Simulation summary

Compound  Space group  Case  measured  Theory  Remark  Result
tetragonal Al5V2  P4/mbm  -  -  PET-MAD-S 1.6 (machine-learned potential)  -  heat of formation -0.2 eV atom⁻¹
tetragonal NiCoSi4  P4/mmm  neutral antisite silicon on the nickel sublattice, 24 atoms per supercell, pure elements as reference  -  PBEsol  -  formation energy 3.1 eV
triclinic AlGa4InP6  P1  -  -  HSE06  -  calculated width of the largest electronic gap close to EF 2.156 eV; calculated HOMO-LUMO gap 2.156 eV
tetragonal Ga2PAs  P-4m2  -  Ga2PAs (alloy, F-43m): band gap 2.0 eV (300 K)  RPBE  -  calculated width of the largest electronic gap close to EF 0.924 eV; calculated HOMO-LUMO gap 0.924 eV
rhombohedral SrBaO2  R-3m  (11-20) facet, t_film = 3.8 Å  -  rigid-ion Morse (force field)  -  surface energy γ 1.0 J/m2
monoclinic Mg6SbAs3  Cm  -  -  PET-MAD-S 1.6 (machine-learned potential)  -  transverse wave speed cT in a polycrystalline solid 2.533 km s⁻¹; θD from elastic constants 297.6 K
rock-salt VC  -  neutral carbon vacancy defect, carbon-rich, 32 atoms/cell  -  PBE  doubtful: it includes the strain energy of another functional's geometry  formation energy -0.5 eV
monoclinic Si2GeO6  C2  -  -  PBE+D3(BJ)  -  calculated band gap 4.5 eV